With Boltzmann transport at a constant relaxation time (r²SCAN's bands fitted to HSE06's, with spin-orbit coupling), we obtain for Ag3NbS4 (P-43m) (temperature: 300, bands: hse06, doping: 19) a Seebeck coefficient with 10¹⁹ holes per cm³ at 300 K from the bands alone of 368 μV/K, a conductivity mass with 10¹⁹ holes per cm³ at 300 K of 0.98 mₑ, a complexity factor with 10¹⁹ holes per cm³ at 300 K of 2.4, a peak power factor with holes at 300 K for 10 fs of 17.6 μW/(cm K²), a peak power factor with holes at 300 K for 10 fs along the best axis of 17.6 μW/(cm K²) and a ratio of the best axis's peak power factor with holes at 300 K to the worst axis's at that doping of 1.0.
Calculations on La$_{3}$InS$_{6}$ (Pnn2) with r2SCAN yield a volume of 24.4 Å³/atom. When La3InS6 (P21212) is measured, the volume is 24.05 Å³/atom (diffraction).
With r2SCAN, we obtain for Cs$_{2}$Au (Cmcm) a least plasma energy over polarisations of 1.45 eV, a share of sunlight that a flat surface absorbs of 75 %, a transmittance of daylight through a film 200 nm thick of 3 % and a ratio of the second-greatest to the greatest of the three principal plasma energies of 0.86.
Calculations on ordered Hf$_{0.5}$Zr$_{0.5}$O$_{2}$ (P$\bar{1}$) with GW (G₀W₀@r²SCAN) yield a computed band gap of 5.81 eV.
With PBEsol, we obtain for Zr$_{6}$PdPb$_{2}$ (P$\bar{6}$2m) a density of 8.99 g/cm³ and a states at Fermi level of 0.94 per eV per atom.
Calculations on SnGeP4 (Pnma) (temperature: 300, bands: hse06, carriers: holes, doping: 19) with AMSET without the carriers' screening of phonons (r²SCAN's bands fitted to HSE06's, with spin-orbit coupling) yield a rate at which polar phonons scatter holes in the pure crystal at 300 K of 15.0 per ps and a Seebeck coefficient with 10¹⁹ holes per cm³ at 300 K by AMSET of 419 μV/K.
Calculations on KTiO$_{2}$F (Pmma) with r²SCAN+rVV10 yield a formation energy of -3.23 eV/atom.
With HSE06, we obtain for GeO$_{2}$ (I4/mcm) a computed least direct gap of 4.66 eV. Experimentally, GeO2 (rutile, P42/mnm) has a band gap of 4.68 eV (10 K, optical absorption).
Calculations on rosiaite-type PbSb$_{2}$O$_{6}$ with r²SCAN+rVV10 yield a computed band gap of 2.54 eV. Experimentally, PbSb2O6 (P-31m) has an optical gap of 3.54 eV (taking the edge as indirect, at an unstated temperature, by diffuse reflectance, on a powder).
Calculations on Pd2Ga3 (P-3m1) with r2SCAN yield a phonon-limited resistivity at 300 K along the best direction in r2SCAN of 15.58 μΩ cm, a ratio of the highest to the lowest resistivity by direction in r2SCAN of 1.69, a phonon-limited resistivity at 77 K by Ziman's formula in r2SCAN of 3.43 μΩ cm, a rise of the phonon-limited resistivity with temperature at 300 K in r2SCAN of 0.35 % per K, a Drude lifetime of the electrons at 300 K in r2SCAN of 8.9 fs and a plasma energy in r2SCAN of 5.52 eV.
Calculations on LaCuAl$_{3}$ (I4mm) with linear response in PBEsol yield an electron-phonon coupling λ of 0.21.
Calculations on Te$_{2}$Se (C2) with rev-vdW-DF2 yield a volume of 30.1 Å³/atom.
With r²SCAN, from the elastic constants, we obtain for La$_{4}$PdTl$_{12}$ (Im$\bar{3}$m) a longitudinal sound speed of a polycrystal of 2.87 km/s, a shear sound speed of a polycrystal of 1.56 km/s and a Debye temperature from the elastic constants of 171 K.
Calculations on PbS (Cmcm) with HSE06 yield a computed band gap of 1.61 eV. Measurements on PbS (Fm-3m) find a band gap of 0.41 eV (powder, diffuse reflectance).
Calculations on Cs$_{2}$WO$_{4}$ (C2) with r2SCAN yield a density of 3.90 g/cm³ and a cohesive energy of 5.26 eV/atom.
Calculations on AcSi3 (P63/mmc) with r2SCAN yield a phonon-limited resistivity at 300 K along the best direction of 11.56 μΩ cm, a ratio of the highest to the lowest resistivity by direction of 4.42, a phonon-limited resistivity at 77 K by Ziman's formula in r2SCAN of 3.42 μΩ cm, a rise of the phonon-limited resistivity with temperature at 300 K in r2SCAN of 0.372 % per K, a Drude lifetime of the electrons at 300 K in r2SCAN of 5.7 fs and a plasma energy in r2SCAN of 6.01 eV.
With r²SCAN+rVV10, we obtain for MnCl$_{3}$ (Cc) an electron effective mass of 10.72 m_e.
With r2SCAN, we obtain for Al4CO4 (I-4) an electron effective mass of 0.37 m_e.
With r2SCAN, we obtain for ScO(OH) (Cmc2$_{1}$) an electronic permittivity of 3.45, a lowest optical vibration of 178 cm⁻¹, a highest vibration at Γ, with the longitudinal shift of 3439 cm⁻¹, a largest principal refractive index of 1.92 and a largest principal Born charge of Sc of 4.02 e.
With r²SCAN, from the elastic constants, we obtain for CoP$_{2}$ (P2$_{1}$/c) a longitudinal sound speed of a polycrystal of 8.33 km/s, a shear sound speed of a polycrystal of 5.16 km/s and a Debye temperature from the elastic constants of 714 K.
Calculations on KAu$_{2}$Cd$_{3}$Sb (P4/nmm) with r²SCAN+rVV10, from the Fermi surface yield a mean plasma frequency of 4.23 eV.
With HSE06, we obtain for MgGa2Ge2O8 (P21/c) a magnetic moment of 0.00 μB/atom.
Calculations on RbIBr$_{2}$ (P2$_{1}$/m) with r²SCAN+rVV10 yield a lowest optical vibration at Γ of 12 cm⁻¹ and a highest vibration at Γ, with the longitudinal shift of 203 cm⁻¹.
With r²SCAN+rVV10, we obtain for wurtzite Ge$_{0.5}$Si$_{0.5}$ a formation energy of 0.03 eV/atom.